First-principles data

r²SCAN gives high-pressure hexagonal Li2CO3 an elastic shear modulus of 45.8 GPa, a Young's modulus of 116 GPa, a Poisson's ratio (μ) of 0.27, a calculated density of 2.54 g/cm³, an inverse volume compressibility of 81.0 GPa and a universal anisotropy factor AU of 5.2. Experiment gives Li2CO3 (C2/c) a bulk modulus of 31.5 GPa (powder, high-pressure neutron diffraction). Experiment gives Li2CO3 (monoclinic, C2/c) a density of 2.11 g/cm³.
r2SCAN+rVV10 predicts that tetragonal ordered SrSe0.5S0.5 in No. 123 has an elastic shear modulus of 33.3 GPa, a Young's modulus of 81.8 GPa, a Poisson's ratio (μ) of 0.23, a calculated density of 4.12 g/cm³, an inverse volume compressibility of 50.2 GPa and a universal anisotropy factor AU of 0.63.